Simulation summary

1. Pd2Si (space group Fm-3m): MACE-MPA-0 (machine-learned potential) cell volume per atom 15.7 Å³/atom; vs experimental value: Pd2Si (P-62m): volume = 13.94 Å³/atom (diffraction)
2. Ca4BiTe2I (space group I4/mmm): LDA (VWN) theoretical direct gap Eg,dir 1.000 eV
3. Ta3W (space group Immm): DFT (PBEsol) theoretical energy gap 0.00 eV
4. ScTaC2 (space group R-3m): DFT (PBEsol) ρ(300 K) 16.0 micro-ohm cm
5. NaHS (space group P21/m): TASK theoretical energy gap 5.22 eV
6. Lu2InSn3O6 (space group C2/m), -2% biaxial strain in the (010) plane: HSEsol+SOC theoretical energy gap 0.00 eV
7. CoTe2 (space group P-3m1): r²SCAN+SOC density of states within about 0.2 eV of the Fermi energy 0.479 states/eV per atom
8. MgPb2SnS4 (space group P2/m): PET-OMat-S (machine-learned potential) frequency of the lowest Γ-point optical mode (negative values denote imaginary frequencies) 33.31 1/cm
9. TaCu2 (space group I4/mmm): DFT (PBEsol) cell volume per atom 13.5 Å³/atom
10. antifluorite Ca2Sn, +2% [001] uniaxial strain: DFT (PBEsol) ΔE vs. the undeformed cell 2.512 meV/atom, σ (uniaxial, tension positive) 1.194 GPa
11. MgZnCdSeTe2 (space group C2): PET-OMat-S (machine-learned potential) formation energy -0.68 eV/atom
12. Sr2IrCd (space group Cm), biaxial ε∥ = +0.75%, (001) plane: hybrid DFT (HSE06) theoretical energy gap 0.00 eV